DFT results

| Crystal | Symmetry | System | Functional | Result | expt. |
|---|---|---|---|---|---|
| Y8ThN6 | R-3 | - | r2SCAN meta-GGA | r2SCAN plasma frequency 3.25 eV; electrical resistivity of a square nanowire 8 nm wide at 300 K (r2SCAN) 40.0 μΩ-cm; phonon contribution to the resistivity at 77 K (Ziman formula, r2SCAN meta-GGA) 3.08 μΩ-cm; Drude transport lifetime τtr at T = 300 K 14.2 fs; temperature coefficient of the phonon-limited resistivity at 300 K in r2SCAN 0.413 % per K; resistivity anisotropy ρ_max/ρ_min (r2SCAN) 6.25 | - |
| Sr4Cu2O7 | C2/m | - | r2SCAN+U | volume 16.2 Å3/atom | - |
| SnP2Se3S3 | R3 | - | r2SCAN+rVV10 | volume 24.5 Å3/atom | - |
| La2InO (010) surface | Cmcm | - | r2SCAN meta-GGA | E_surf 0.69 J/m² | - |
| LiAlC2O6 | R-3 | temperature: 300, grain: 20 | Boltzmann equation in PET-OMat, on a structure that the potential relaxed and DFT didn't | mean LTC in 20 nm grains at 300 K from Boltzmann transport calculations using a machine-learned force field 3.83 W/(m·K) | - |
| Ni3Si4 | R-3m | - | r2SCAN meta-GGA | shear modulus 70 GPa; tensile modulus 184 GPa | - |
| Dy5Ru2Bi | I4/mcm | - | r2SCAN meta-GGA | spectral bandwidth of optical hyperbolicity 0.00 eV; C* value in CIELAB colour space 2; lightness L* 78; a* (CIE 1976 L*a*b*) 0.00; b* value 2; smallest eigenvalue of the plasma frequency tensor 2.49 eV | - |
| HgO | I4/mmm | - | r2SCAN meta-GGA | B0 130 GPa | HgO (Pnma): bulk modulus = 44 GPa (powder, high-pressure X-ray diffraction) |
| Nb3TeI7 | R3m | - | r2SCAN+rVV10 | calculated band-gap energy 0.64 eV | - |
| Y3AlSe6 | Cmc2_1 | - | r2SCAN+rVV10 | volume 25.8 Å3/atom | - |
| BiIn3Te2 | P-3m1 | - | r2SCAN+rVV10 | theoretical density 7.53 g/cm³; energy relative to competing phases 40 meV per atom; atomization energy per atom 2.85 eV per atom; N(EF) 0.30 per eV per atom | - |
| zinc silicate-III | - | - | Boltzmann equation in r2SCAN | ratio of coherence conductivity κc to total lattice thermal conductivity κL at 300 K (BTE with the r2SCAN functional) 1.92 %; κph anisotropy (most conductive over least conductive direction) at T = 300 K in r2SCAN 1.45; lowest directional κL at 300 K (r2SCAN) 8.80 W/(m·K); r2SCAN average phonon linewidth-to-frequency ratio at 300 K 1.2 %; r2SCAN BTE lattice thermal conductivity at 300 K, averaged over x, y and z 11.41 W/(m·K) | - |
| TiV2O6 | Cm | - | r2SCAN+U | calculated smallest direct band-gap energy Eg,dir 1.20 eV | - |
| CaNi2Al | P63/mmc | - | r2SCAN meta-GGA | mean linear thermal expansion coefficient at 300 K within the full quasi-harmonic approximation (r2SCAN) 12.2 ×10⁻⁶ K⁻¹; lowest principal thermal expansivity at 300 K from r²SCAN 8.2 ×10⁻⁶ K⁻¹; maximum directional CTE α_max (r2SCAN, 300 K) 19.0 ×10⁻⁶ K⁻¹ | - |
| BaAu3Cd2 | Pnma | - | r2SCAN meta-GGA | volume 24.9 Å3/atom | - |
| ordered In0.5Al0.5Sb | P-4m2 | temperature: 300 | Boltzmann equation in PET-MAD, on a structure that the potential relaxed and DFT didn't | orientationally averaged κph at T = 300 K from the BTE with MLIP force constants 13.75 W/(m·K); highest principal lattice thermal conductivity at 300 K from the Peierls–Boltzmann equation with a machine-learned force field 14.40 W/(m·K); κL along the lowest-κ direction at 300 K (MLIP, BTE) 12.44 W/(m·K); lattice thermal conductivity anisotropy ratio κ_max/κ_min at 300 K (BTE, machine-learned potential) 1.16; mean lattice contribution to the thermal conductivity at 300 K with all elements monoisotopic (Boltzmann equation, machine-learnt potential) 13.83 W/(m·K); MLIP-BTE average phonon linewidth normalized by frequency at 300 K 0.70 % | - |